Computed values

According to GGA-PBEsol, Ag2Se in P-3m1 (remark: without LO-TO splitting) has a highest phonon wavenumber at q = 0 (without LO–TO splitting) of 120 1/cm.
According to HSE06+D3, Xe in P6_3/mmc (at 1.5 GPa) (remark: without LO-TO splitting) has a highest phonon wavenumber at q = 0 (without LO–TO splitting) of 63 1/cm.
According to HISS, SrPtP2 in P2/m (same cell size and shape as SrPtAs2) (remark: without LO-TO splitting) has a highest phonon wavenumber at q = 0 (without LO–TO splitting) of 374 1/cm.
According to GGA-PBEsol, CaMgTl2BrCl5 in P1 (at 4 GPa) (remark: without LO-TO splitting) has a highest phonon wavenumber at q = 0 (without LO–TO splitting) of 350 1/cm.
At the PET-OMat-S (machine-learned potential) level, KLaS2 in R-3m (remark: without LO-TO splitting) shows a highest phonon wavenumber at q = 0 (without LO–TO splitting) of 233 1/cm.
According to r²SCAN, Mg2Cd2HgSe5 in Imm2 (remark: without LO-TO splitting) has a highest phonon wavenumber at q = 0 (without LO–TO splitting) of 291 1/cm.
At the r²SCAN level, AgGa3As2Te2 in P-4m2 (remark: without LO-TO splitting) shows a highest phonon wavenumber at q = 0 (without LO–TO splitting) of 258 1/cm.
At the GGA-PBEsol level, CuSnAs in P6_3mc (remark: without LO-TO splitting) shows a highest phonon wavenumber at q = 0 (without LO–TO splitting) of 229 1/cm.
At the optB88-vdW level, PtTe in R-3m (+1.6% biaxial strain in the (0001) plane) (remark: without LO-TO splitting) shows a highest phonon wavenumber at q = 0 (without LO–TO splitting) of 161 1/cm. Experiment gives PtTe (R-3m) a highest zone-centre phonon of 185.1 cm⁻¹ (film, Raman).
According to HSE, CaMnF6 in R-3 (uniaxial [0001] strain of -1.5%) (remark: without LO-TO splitting) has a highest phonon wavenumber at q = 0 (without LO–TO splitting) of 655 1/cm.
At the r2SCAN+D4 level, As4SiS8 in F-43m (remark: without LO-TO splitting) shows a highest phonon wavenumber at q = 0 (without LO–TO splitting) of 477 1/cm.
According to MACE-MPA-0 (machine-learned potential), CaMnRhP2 in I-4m2 (uniaxial [100] strain of -1%) (remark: without LO-TO splitting) has a highest phonon wavenumber at q = 0 (without LO–TO splitting) of 325 1/cm.